Simulation summary

Formula, Symmetry, Case, Theory, Remark, Result, experiment
Pd2AuAg, #12, at a pressure of 15 GPa, PBEsol, -, density of states at the Fermi level 0.537 states/eV per atom; mean Fermi velocity 5.630 10⁵ m/s, -
CoIr3Sn4, #146, at the lattice parameters of CoNi3Sn4, PBEsol, -, density of states at the Fermi level 0.174 states/eV per atom, -
NaScBi2As2, #25, -, r2SCAN, doubtful, density of states at the Fermi level 0.360 states/eV per atom, -
NiIrZnSi, F-43m, at 6 GPa, SCAN, -, density of states at the Fermi level 0.473 states/eV per atom; mean Fermi velocity 6.555 10⁵ m/s, -
PtPdGeSi, #31, at the lattice parameters of PtNiGeSi, r2SCAN+rVV10, -, density of states at the Fermi level 0.221 states/eV per atom, -
W2Mo3N5, #187, +2.4% uniaxial strain parallel to [0001], LDA, doubtful, density of states at the Fermi level 0.588 states/eV per atom, -
SrHfBi2Sb4, #123, (001) in-plane biaxial strain of +2%, PBE, doubtful, density of states at the Fermi level 0.568 states/eV per atom, -
VS2, #164, at the lattice parameters of HfS2, LDA, -, density of states at the Fermi level 0.643 states/eV per atom; mean Fermi velocity 1.410 10⁵ m/s; spin polarisation near the Fermi level 84.96 %; largest spin moment on one atom 1.134 μB, -
CSi3, P-4m2, +2.25% shear strain between [100] and [001], PBE, -, density of states at the Fermi level 0.115 states/eV per atom; energy relative to the unstrained cell 2.622 meV/atom; shear stress 2.513 GPa, -
ZnSiPAs, #160, "biaxially strained by -3% in the (0001) plane, cell otherwise fixed", vdW-DF-cx, -, "density of states at the Fermi level 0.319 states/eV per atom; mean Fermi velocity 4.845 10⁵ m/s; energy relative to the unstrained cell 20.38 meV/atom; mean in-plane stress, positive in tension -5.550 GPa", -
Ti2SiGe, #47, at a pressure of 20 GPa, r2SCAN, -, density of states at the Fermi level 0.453 states/eV per atom, -
PbSiGeC, #160, at the lattice parameters of SnSiGeC, PW91, -, density of states at the Fermi level 0.052 states/eV per atom, -
NbMoS4, P-6m2, +3% biaxial strain in the (0001) plane, r2SCAN+D3(BJ)-ATM, -, "density of states at the Fermi level 0.496 states/eV per atom; energy relative to the unstrained cell 26.90 meV/atom; mean in-plane stress, positive in tension 7.196 GPa", -
PtNiGe2, #31, -, SCAN, -, density of states at the Fermi level 0.307 states/eV per atom, -
Co4N, Pm-3m, -, LDA, -, density of states at the Fermi level 1.552 states/eV per atom; spin polarisation near the Fermi level -79.39 %; largest spin moment on one atom 1.845 μB, "Co4N (Pm-3m): ordered moment 1.43 μB (film, for Co, 300 K, XMCD)"
LuAuSn, #186, at a pressure of 6 GPa, TPSS, -, density of states at the Fermi level 0.157 states/eV per atom, -
Zr3Sc, #221, -, PBEsol, -, density of states at the Fermi level 1.625 states/eV per atom, -
PtPdZn2, Pmmm, -, PBEsol, -, density of states at the Fermi level 0.199 states/eV per atom; mean Fermi velocity 11.19 10⁵ m/s, -
TiTa, #166, -, r2SCAN, -, density of states at the Fermi level 1.374 states/eV per atom; mean Fermi velocity 4.386 10⁵ m/s; energy relative to the P3m1 structure -19.08 meV/atom, -
NbMoS2Se2, #156, -, optB88-vdW, -, density of states at the Fermi level 0.527 states/eV per atom, -
YCd4PO4, #123, (001) in-plane biaxial strain of +1.6%, PBE, "doubtful: the k-mesh, or the interpolation on it, may be too coarse", density of states at the Fermi level 0.013 states/eV per atom, -
Fe5Co3Ni2, #65, -, LDA, -, density of states at the Fermi level 1.172 states/eV per atom; spin polarisation near the Fermi level -72.75 %; largest spin moment on one atom 2.670 μB, -
B1 CdTe, -, (001) in-plane biaxial strain of +0.5%, PBEsol, doubtful, density of states at the Fermi level 0.496 states/eV per atom, -
MnPd, #187, -, TPSS, not the ground state, density of states at the Fermi level 0.473 states/eV per atom; spin polarisation near the Fermi level -31.50 %; largest spin moment on one atom 3.919 μB, "MnPd (CuAuI type, P4/mmm): ordered moment 4.4 μB (for Mn, 298 K, neutron diffraction)"